Computed values

crystal; symmetry; system; functional; remark; result; experiment
Mg2ZnBeTe4; I-4, tetragonal; Sb_Te; r²SCAN, against HSE06's band edges; -; "donor ionisation energy (E_C − E_D) 2.67 eV; E_A − E_V of the dopant 0.93 eV; ionisation energy of the defect's deepest level with respect to the closer band edge 0.93 eV"; -
BaSi2S5; R-3c; -; DFT (r2SCAN); -; "crystal density 2.90 g cm⁻³; energy relative to competing phases -28 meV per atom; crystal binding energy relative to isolated atoms 4.55 eV per atom"; -
Ba2Ag2O5; P42/m, tetragonal; -; DFT (r2SCAN); -; enthalpy of formation -1.41 eV per atom; -
Ga4GeAs3; P-43m, cubic; -; DFT (r2SCAN); -; bulk modulus 68 GPa; -
CsLa3SnTe3; R3m, rhombohedral; (0001) surface; DFT (r2SCAN); may be polar; E_surf 0.36 J m⁻²; -
W3MoSe8; P-6m2, hexagonal; -; HSE06+D3; -; calculated energy gap 1.17 eV; -
BAs; R-3m, rhombohedral; H_i; the study of a defect (r²SCAN+rVV10, against HSE06's band edges); -; defect formation energy at mid-gap under the most favorable growth conditions 2.25 eV; -
kesterite Cu2ZnGeS4; -; -; hybrid DFT (HSE06); -; calculated energy gap 2.00 eV; band gap 2.25 eV (single crystal, spectroscopic ellipsometry at room temperature)
SrMgTe2; R-3m; -; r²SCAN+rVV10; -; net magnetic moment μ 0.00 μB per atom; -
SrV2O(PO4)2; Pnma, orthorhombic; v_V⁰; r²SCAN+U; -; change in total cell magnetization due to one vacancy -5 Bohr magnetons; -
BaNi2Al9; P6/mmm, hexagonal; -; DFT (r2SCAN); -; "crystal density 3.86 g cm⁻³; energy relative to competing phases -10 meV per atom; crystal binding energy relative to isolated atoms 4.04 eV per atom; density of states at the Fermi level 0.32 per eV per atom"; density 3.8 g/cm³ (single crystal, measured density)
LiPt2; P-3m1, trigonal; (0001) surface, sites: 1; RPA, on RPBE's structures; -; "E_ads(H) from the RPA -0.30 eV; RPA adsorption energy of OOH 4.86 eV; ΔE_H* − ΔE_OOH* at the RPA level -5.16 eV"; -
Ca2PbSnSi2O10; P-1, triclinic; V_O⁰; DFT (r2SCAN); -; change in total cell magnetization due to one vacancy 0.00 Bohr magnetons; -
W8Fe2Al; I4/mmm, tetragonal; -; DFT (r2SCAN); -; "crystal density 16.12 g cm⁻³; energy relative to competing phases 71 meV per atom; crystal binding energy relative to isolated atoms 6.96 eV per atom; density of states at the Fermi level 0.28 per eV per atom"; -
SbTe2; P-3m1, trigonal; -; r²SCAN+D4; -; enthalpy of formation -0.04 eV per atom; -
Ca3TeO6; Ia-3; -; hybrid DFT (HSE06); -; "calculated smallest direct gap 3.54 eV; calculated E_gap with SO coupling 3.44 eV"; -
PbMg2SnO6; R3; (01-12) surface; DFT (r2SCAN); -; E_surf 1.35 J m⁻²; -
GdBO3; Pnma, orthorhombic; -; HSE06, on the structure from r²SCAN; -; electronic dielectric constant 3.46; -
Mg3CdSe4; P-43m, cubic; -; r²SCAN+rVV10; -; "shear modulus 16 GPa; Young's modulus E 44 GPa"; -
ZnAlSbTe; R3m, rhombohedral; -; r²SCAN+rVV10; -; volume 28.7 Å3/atom; -
CaTi4Sn3O12; P-1, triclinic; -; DFT (r2SCAN); -; enthalpy of formation -2.72 eV per atom; -
Sm5Pt2Pb; I4/mcm; -; DFT (r2SCAN); -; bulk modulus 62 GPa; -
Fe8AuAl; R3m; -; DFT (r2SCAN); -; volume 12.5 Å3/atom; -
Ni7Pt24Pb; Pm-3m, cubic; -; DFT (r2SCAN); the magnetic order is undecided; net magnetic moment μ 0.16 μB per atom; -